First-principles data

| Formula | Symmetry | Case | Method | Remark | Result | experimental value |
|---|---|---|---|---|---|---|
| NiFe | P-6m2 | - | PBEsol | - | density of states within about 0.2 eV of the Fermi energy 0.946 states/eV per atom; mean magnitude of the group velocity on the Fermi surface 3.159 10⁵ m/s; spin polarisation of the electronic states near the Fermi level -41.84 %; highest spin moment of any atom 2.333 Bohr magnetons | NiFe (alloy, Fm-3m): ordered moment = 2.6 μB (for Fe, neutron diffuse scattering) |
| HfZrGe2O8 | C2 | neutral O vacancy (site 2 of 2), 24-atom cell, from the pure elements | PW91 | doubtful: it includes the strain energy of another functional's geometry | energy of formation 3.57 eV | - |
| T2-MgAl2C2 | - | neutral aluminum vacancy, 30-atom simulation cell | PBEsol | doubtful: the moment doesn't fit the electron count, so bands are partly filled on this k-mesh | total spin moment per cell 1.844 Bohr magnetons; highest spin moment of any atom 0.221 Bohr magnetons | - |
| beta-Sn3N4 | P63/m | (0001) surface, 6.9 Å film | HSE06 | - | electron affinity χ 4.91 eV | - |